Simulation summary

nickel disilicide in Pnnm, orthorhombic; hybrid DFT (HSE06); mean atomic volume 13.3 Å3/atom; vs expt.: NiSi2 (Fm-3m): volume = 13.17 Å³/atom (diffraction)
TiAl5 in C2/m; HSE12s; mean atomic volume 16.1 Å3/atom
antiperovskite Sr3SnO, -2.4% biaxial strain in the (001) plane; MACE-MPA-0 (machine-learned potential); mean atomic volume 26.6 Å3/atom
Ta2CrFe in Fm-3m, cubic, +1% biaxial strain in the (001) plane; DFT (r2SCAN); mean atomic volume 14.4 Å3/atom
Rh7Co in Fm-3m, cubic; MACE-MPA-0 (machine-learned potential) (remark: not the ground state); mean atomic volume 13.9 Å3/atom
Ba2Zn2AsSbF2 in P4mm, tetragonal; DFT-LDA; mean atomic volume 21.2 Å3/atom
wurtzite SiGe in P63mc; DFT (r2SCAN); mean atomic volume 21.3 Å3/atom
VP4 in C2/c, -2.4% biaxial strain in the (100) plane; DFT (r2SCAN); mean atomic volume 15.2 Å3/atom